Computed values

the RPA on formation and cohesion (on r2SCAN's orbitals) run on MgSO4 (Cmcm) finished: ΔEf^RPA = -2.13 eV/atom, E_coh (RPA) = 4.45 eV/atom; vs lab value: formation enthalpy = -2.2195 eV/atom (298 K); MgSO4 (phase not stated): cohesive energy = 2708.1 kJ/mol (298 K)
the RPA on formation and cohesion (on r2SCAN's orbitals) run on InAlSi₂S₆ (R3, no. 146) (remark: from fcc In) finished: ΔEf^RPA = -0.84 eV/atom
the RPA on formation and cohesion (on r2SCAN's orbitals) run on CaNiAl₂ (Cmcm, no. 63) finished: ΔEf^RPA = -0.45 eV/atom, E_coh (RPA) = 3.51 eV/atom
the RPA on formation and cohesion (on r2SCAN's orbitals) run on Li₃CaCuTe₃ (R3m, no. 160) finished: ΔEf^RPA = -1.15 eV/atom, E_coh (RPA) = 3.12 eV/atom
the RPA on formation and cohesion (on r2SCAN's orbitals) run on Si₄C₂ON₂ (Pnma, no. 62) finished: ΔEf^RPA = -1.04 eV/atom, E_coh (RPA) = 5.93 eV/atom
the RPA on formation and cohesion (on r2SCAN's orbitals) run on Nb₃O (R3̄c, no. 167) finished: ΔEf^RPA = -0.95 eV/atom, E_coh (RPA) = 6.79 eV/atom
the RPA on formation and cohesion (on r2SCAN's orbitals) run on Pt2MnAl (I4/mmm) (remark: from α-Mn) finished: ΔEf^RPA = -0.85 eV/atom
the RPA on formation and cohesion (on r2SCAN's orbitals) run on ordered AlAs₀.₅P₀.₅ (P4̄m2, no. 115) (remark: from grey As) finished: ΔEf^RPA = -0.73 eV/atom
the RPA on formation and cohesion (on r2SCAN's orbitals) run on orthorhombic barium silicide finished: ΔEf^RPA = -0.41 eV/atom, E_coh (RPA) = 3.98 eV/atom; vs lab value: formation enthalpy = -36.6 kcal/mol (298 K)
the RPA on formation and cohesion (on r2SCAN's orbitals) run on monoclinic CuF2 (P21/c) finished: ΔEf^RPA = -1.75 eV/atom, E_coh (RPA) = 3.32 eV/atom; vs lab value: formation enthalpy = -533 kJ/mol, cohesive energy = 3.55 eV per atom (heats of formation)
the RPA on formation and cohesion (on r2SCAN's orbitals) run on Zr₄PtSi₄ (C2/m, no. 12) (remark: from hcp Zr) finished: ΔEf^RPA = -0.97 eV/atom
the RPA on formation and cohesion (on r2SCAN's orbitals) run on trizinc tellurate (C2/c, no. 15) finished: ΔEf^RPA = -1.56 eV/atom, E_coh (RPA) = 3.58 eV/atom
the RPA on formation and cohesion (on r2SCAN's orbitals) run on BaLa2SnTe2 (Pmmn) (remark: from white Sn) finished: ΔEf^RPA = -1.54 eV/atom
the RPA on formation and cohesion (on r2SCAN's orbitals) run on h-boron nitride finished: ΔEf^RPA = -1.30 eV/atom, E_coh (RPA) = 6.48 eV/atom; vs lab value: formation enthalpy = -250 kJ/mol, or -1.3 eV/atom (298 K, NIST-JANAF thermochemical tables), cohesive energy = 6.6 eV per atom (hexagonal)
the RPA on formation and cohesion (on r2SCAN's orbitals) run on Ir(NO₂)₃ (R3, no. 146) finished: ΔEf^RPA = -0.19 eV/atom, E_coh (RPA) = 3.82 eV/atom
the RPA on formation and cohesion (on r2SCAN's orbitals) run on (KrF₂)₂·HF (Cm, no. 8) finished: ΔEf^RPA = -0.32 eV/atom, E_coh (RPA) = 1.07 eV/atom